Crystal, Space group, expt., Theory, Volume [Å^3/atom]
AlSeCl₇, "P1, No. 1", volume = 28.02 Å³/atom (diffraction), r2SCAN+D3(BJ), 27